Q: What does GW (G0W0@PBEsol) give for In₃Al₂P₄Sb [Cm]?
A: The calculated smallest direct gap is 1.386 eV.

Task: estimate the DFT (PBE) result for the tantalum niobium oxide Ta₃NbO₁₀ [Pm] (+1% uniaxial deformation along [010], cell otherwise fixed).
Answer: calculated smallest direct gap 2.186 eV

Q: What does DFT (PBEsol) give for Mg3Zn4O7 [Imm2] (+2.25% shear strain between [010] and [100])?
A: The calculated smallest direct gap is 1.570 eV.

When BaTiO3 (P4mm) is measured, the smallest direct gap is 3.05 eV (298 K, optical absorption).
Task: estimate the DFT (PBEsol) result for rhombohedral BaTiO3 [R3m].
Answer: calculated smallest direct gap 2.647 eV

Q: What does PBE+D3(BJ) give for the magnesium cadmium oxide Mg₄CdO₅ [I4/m] (with the lattice vectors of Mg₄ZnO₅)?
A: The calculated smallest direct gap is 3.588 eV.

Task: estimate the r2SCAN+rVV10 result for 2H-YCuO₂ [P6₃/mmc] (external pressure of 9 GPa).
Answer: calculated smallest direct gap 3.027 eV

Q: What does HSE06+D3(BJ) give for the hafnium titanium oxide HfTiO₄ [P-4m2] (with the lattice vectors of HfZrO₄)?
A: The calculated smallest direct gap is 3.773 eV.

Q: What does DFT (PBE) give for the scandium aluminum oxide ScAl₃O₆ [Cm] ((100) in-plane biaxial strain of +0.5%)?
A: The calculated smallest direct gap is 4.358 eV.

Task: estimate the r2SCAN meta-GGA result for the indium gallium aluminum nitride In₄GaAlN₆ [Cm].
Answer: calculated smallest direct gap 0.622 eV

Task: estimate the HSE06@PBE result for Sn₃GeO₈ [Cmmm].
Answer: calculated smallest direct gap 2.325 eV

Q: What does DFT (PBEsol) give for ZnSc₂GeO₆ [I4/m] (with the lattice vectors of ZnGa₂GeO₆)?
A: The calculated smallest direct gap is 2.651 eV.

In experiments on GeO2 (P42/mnm), the band gap is 4.68 eV (rutile, 10 K, optical absorption).
Q: What does GW (G0W0@PBE) give for rutile GeO2 [P42/mnm]?
A: The calculated smallest direct gap is 3.631 eV.

Task: estimate the DFT (PBEsol) result for CoCO3 [R-3c] (+1.5% uniaxial strain along [0001]).
Answer: calculated smallest direct gap 0.365 eV

Experimentally, RbBr (Fm-3m) has a band gap of 7.4 eV (rocksalt).
Q: What does PBE+D3(BJ) give for B1 RbBr?
A: The calculated smallest direct gap is 4.432 eV.

Q: What does GW (G0W0@PBE) give for AlB₂N₃ [Cm] (+1% uniaxial deformation along [001])?
A: The calculated smallest direct gap is 4.741 eV.

Measurements on Cs2O (R-3m) find a smallest direct gap of 2.2 eV (powder, 4.2 K, optical absorption).
Q: What does DFT (PBE) give for anti-CdCl2-type Cs2O [R-3m]?
A: The calculated smallest direct gap is 1.509 eV.

Task: estimate the HSE06@PBE result for Ga₈Se₇S [P3m1] ((0001) in-plane biaxial strain of +1%).
Answer: calculated smallest direct gap 1.282 eV

Q: What does HSE03 give for Cd6S3Se2Te [P3m1]?
A: The calculated smallest direct gap is 0.482 eV.

Q: What does DFT (PBEsol) give for Mg₂GeSiO₆ [R3] ((0001) in-plane biaxial strain of +1%)?
A: The calculated smallest direct gap is 4.435 eV.

Task: estimate the r2SCAN meta-GGA result for stannite-type CuZn₂GaS₄ (-1% uniaxial deformation along [001]).
Answer: calculated smallest direct gap 1.751 eV

Task: estimate the HSE06 hybrid DFT result for the magnesium zinc oxide Mg₃ZnO₄ [Pm-3m].
Answer: calculated smallest direct gap 4.939 eV

In the lab, Mo0.25W0.75S2 (alloy, P63/mmc) shows a band gap of 2.27 eV (1 layer, 300 K, scanning tunnelling spectroscopy).
Task: estimate the r2SCAN+rVV10 result for the tungsten molybdenum sulfide W₃MoS₈ [P-6m2].
Answer: calculated smallest direct gap 1.548 eV

Measurements on InGaS3 (P61) find a band gap of 2.73 eV (imaging spectroscopic ellipsometry).
Q: What does vdW-DF-cx give for the indium gallium sulfide InGaS₃ [R32]?
A: The calculated smallest direct gap is 0.623 eV.

Task: estimate the GW (G0W0@PBE) result for the yttrium scandium indium nitride YScIn₂N₄ [Cm] (under +4.5% shear between [001] and [010]).
Answer: calculated smallest direct gap 1.710 eV